r2SCAN meta-GGA gives Fe₂CoPt₄Cu (P4mm, No. 99) a minimum cobalt–platinum bond distance d_min of 2.62 Å, a minimum iron–platinum bond distance d_min of 2.65 Å and a minimum platinum–copper bond distance d_min of 2.65 Å.

r2SCAN meta-GGA gives MnAu (P4/mmm, No. 123) an atomic volume of 16.4 Å3/atom.

r2SCAN+rVV10 gives MgCrO₄·5H₂O (P-1, No. 2) a minimum oxygen–hydrogen bond distance d_min of 0.97 Å, a minimum chromium–oxygen bond distance d_min of 1.63 Å and a minimum magnesium–oxygen bond distance d_min of 2.02 Å.

r2SCAN+U predicts that SnVO(PO₄) (P-1, No. 2) has an E above hull of 0.0 meV atom⁻¹, a density ρ of 4.60 g/cm³ and a heat of formation with spin-orbit effects included of -2.299 eV per atom.

r2SCAN+rVV10 gives K₂LiLaBr₆ (P2₁/c, No. 14) an E above hull of 48 meV atom⁻¹, a cohesion energy of 3.70 eV per atom and a density ρ of 3.66 g/cm³.

r2SCAN meta-GGA predicts that MnNiZn₆ (P4/mmm, No. 123) has a bulk modulus B0 of 113 GPa.

r2SCAN meta-GGA gives Cu5AuZn2 (Pbam) an absorptive part of the interband relative permittivity at 3 eV of 8.3 and an absorptive part of the interband relative permittivity at 5 eV of 5.4.

r2SCAN meta-GGA gives FeNi (C2/m, No. 12) a reflectance at 450 nm of 57 %, a reflectance at 550 nm of 60 %, a reflectance at 633 nm of 64 % and a reflectance at 650 nm of 64 %.

r2SCAN meta-GGA predicts that CuAl7 (Fm-3m) has a mean Cu Bader volume of 17.3 Å3 and a mean Al Bader volume of 15.0 Å3.

r2SCAN meta-GGA predicts that U₂PtSi₃ (Pmm2, No. 25) has an abs(m_spin) on U (SOC) of 2.12 μB.

r2SCAN+rVV10 shifted to the HSE06 gap gives Rb₄Y₃SbS₈ (R-3m, No. 166) an absorption threshold for vertical transitions at α = 1 μm⁻¹ of 3.06 eV, a calculated onset energy in excess of the band gap Eg of 0.41 eV, an absorption threshold for vertical transitions at α = 10 μm⁻¹ of 3.28 eV, a direct optical absorption coefficient α at λ = 589 nm of 0.00 per μm and an ideal solar cell efficiency for a 0.5 μm thick absorber with direct absorption only of 3.3 %.

HSE06 hybrid DFT predicts that CoTi(PO₄)₂ (P-1, No. 2) has a max abs(m) in Co atomic spheres of 2.59 μB.

HSE06 hybrid DFT gives C₁₆H₄₀As₂N₂Se₆ (P-1, No. 2) a calculated smallest direct band-gap energy Eg,dir of 3.02 eV and a calculated electronic band gap Eg with SOC included of 2.96 eV.

r2SCAN meta-GGA predicts that BaMgCr₂O₈ (P-3m1, No. 164) has an E_form of -2.42 eV per atom.

r2SCAN meta-GGA predicts that Fe₅Al₃ (Im-3m, No. 229) has a mean Fe Bader volume of 15.2 Å3 and a mean Al Bader volume of 7.9 Å3.

r2SCAN meta-GGA gives TbRhZn (Pnma, No. 62) a D(EF) of 0.44 per eV per atom.

r2SCAN+rVV10 gives C14H10CdN12S2 (P21/c) a number of 1s electrons per hydrogen atom in filled states of 0.7, an occupied H 1s band center relative to the valence band maximum of -6.73 eV, a number of 3p electrons per sulfur atom in filled states of 4.4 and an occupied S 3p band center relative to the valence band maximum of -2.01 eV.

r2SCAN meta-GGA predicts that Pd₃AuBi₂Sb₆ (R-3, No. 148) has a C11 of 131 GPa, a C12 of 63.9 GPa, a C13 of 70.4 GPa, a C33 of 120 GPa, a C44 of 42.5 GPa and a C14 of 10.6 GPa.

r2SCAN+rVV10 gives Cs₂KCl₃ (P-3m1, No. 164) an effective mass of conduction electrons within the a–b plane of 0.42 mₑ and an effective electron mass in the c direction of 0.45 mₑ.

r2SCAN+rVV10 shifted to the HSE06 gap predicts that CuCdBr₄ (P2₁/c, No. 14) has a static refractive index n(0) of 2.15, an electronic contribution to the dielectric constant of 4.61, an optical constant n at 589 nm of 2.54, an optical birefringence (λ → ∞) of 0.137, a birefringence value (Δn) at λ = 589 nm of 0.183 and an absorption threshold for vertical transitions at α = 1 μm⁻¹ of 2.15 eV.

r2SCAN+rVV10 gives La₃N₂Cl₃ (Cmcm, No. 63) an electron density-of-states effective mass of 1.2 mₑ, a NC (300 K) of 3.2e+19 per cm³, an energy difference between the first and second conduction bands of 0.00 eV, a hole effective mass of 2.7 mₑ, a density of states effective mass of holes of 7.4 mₑ and a VB effective density of states at 300 K of 5e+20 per cm³.

r2SCAN+rVV10 gives RbNa₃Ga₄Se₆ (C2/m, No. 12) an EFG Vzz (Rb) of -3.03 ×10²¹ V/m², an EFG asymmetry (Rb) of 0.27, a magnitude of e²qQ/h at the Rb site of 9.77 MHz, a position of the highest-frequency peak in the rubidium NQR spectrum of 4.95 MHz, an EFG Vzz (Ga) of -8.50 ×10²¹ V/m² and an EFG asymmetry (Ga) of 0.07.

r2SCAN+rVV10 predicts that HfTe₂ (R-3m, No. 166) has a bulk resistivity times mean free path along the axis where the product is largest of 386 ×10⁻¹⁶ Ω m².

r2SCAN meta-GGA gives RuIr₅Ga₆ (Immm, No. 71) an EFG Vzz (Ru) of -1.27 ×10²¹ V/m², an EFG asymmetry (Ru) of 0.75, a magnitude of e²qQ/h at the Ru site of 14.1 MHz and a position of the highest-frequency peak in the ruthenium NQR spectrum of 3.90 MHz.

r2SCAN+U gives Ce2Te4O11 (C2/c) a mean net atomic charge of Ce from Bader analysis of 2.26 e, a mean net atomic charge of Te from Bader analysis of 2.34 e and a mean net atomic charge of O from Bader analysis of -1.26 e.

r2SCAN meta-GGA predicts that CaEuP₂O₇ (P-1, No. 2) has an atomic volume of 13.2 Å3/atom.

r2SCAN meta-GGA gives CsNH₂SO₃ (P2₁/c, No. 14) a bulk modulus B0 of 17 GPa.

r2SCAN meta-GGA predicts that HfTi₂Bi (P4/mmm, No. 123) has a magnitude of e²qQ/h at the Ti site of 13.1 MHz, a position of the highest-frequency peak in the titanium NQR spectrum of 2.80 MHz, an EFG Vzz (Bi) of 4.84 ×10²¹ V/m², an EFG asymmetry (Bi) of 0.00, a magnitude of e²qQ/h at the Bi site of 49.4 MHz and a position of the highest-frequency peak in the bismuth NQR spectrum of 8.23 MHz.

r2SCAN meta-GGA predicts that SrLaAgSi₃ (Fmmm, No. 69) has a NN Si–Si separation of 2.35 Å, a minimum silver–silicon bond distance d_min of 2.50 Å, a minimum lanthanum–silicon bond distance d_min of 3.21 Å and a minimum strontium–silver bond distance d_min of 3.31 Å.

r2SCAN meta-GGA gives ZnV₂O₆ (P-31m, No. 162) a shear modulus of elasticity of 71.7 GPa, an E of 188 GPa, a Poisson's ratio of 0.31, a density ρ of 4.87 g/cm³, a K of 156 GPa and a universal anisotropy index A^U of 0.77. When ZnV2O6 (C2) is measured, the density is 4350 kg/m³. When ZnV2O6 (monoclinic ambient phase, C2/m) is measured, the bulk modulus is 129 GPa (300 K, high-pressure synchrotron powder XRD).

r2SCAN+U+rVV10 gives RbFe2AuCl8 (P-1) a minimum iron–chlorine bond distance d_min of 2.18 Å, a minimum gold–chlorine bond distance d_min of 2.31 Å and a minimum rubidium–chlorine bond distance d_min of 3.30 Å.

r2SCAN meta-GGA predicts that Sr₃Ni₂Zn₉ (Immm, No. 71) has a minimum nickel–zinc bond distance d_min of 2.48 Å, a NN Zn–Zn separation of 2.53 Å, a minimum strontium–nickel bond distance d_min of 3.20 Å and a minimum strontium–zinc bond distance d_min of 3.21 Å.